DFT results

tetragonal RbAgO (space group I4/mmm), -1% (001) biaxial strain | PBEsol | strain-induced change in total energy: 1.092 meV/atom | mean in-plane stress σ$_∥$ (positive = tensile): -0.676 GPa
trigonal Al$_2$NP (space group P3m1), +1.2% uniaxial deformation along [1$\bar{1}$00] | PW91 (remark: doubtful: the k-mesh, or the interpolation on it, may be too coarse; without LO-TO splitting) | highest-frequency Γ mode without LO–TO splitting: 629 cm^-1
diamond (carbon) | MACE-MPA-0 (machine-learned potential) | H$_V$ (empirical estimate): 60.59 GPa | polycrystalline longitudinal sound velocity: 16.02 km/s | v$_t$ (polycrystal): 10.73 km/s | θ$_D$ from the mean sound velocity: 1951 K; vs observed: Vickers hardness = 98.655 GPa (diamond, 298 K), longitudinal speed of sound = 18.6 km/s (diamond), transverse speed of sound = 12.35 km/s (295 K, Voigt-Reuss-Hill average of measured elastic constants), Debye temperature = 1860 K (diamond, approximate)
tetragonal Ga$_4$Al$_2$P$_3$Sb$_3$ (space group P$\bar{4}$m2) | SevenNet-0 (machine-learned potential) | stiffness matrix element C44: 23.25 GPa | Poisson's ratio (Voigt–Reuss–Hill average): 0.338 | H$_V$ (empirical estimate): 3.145 GPa | polycrystalline longitudinal sound velocity: 4.394 km/s | v$_t$ (polycrystal): 2.174 km/s | θ$_D$ from the mean sound velocity: 249.0 K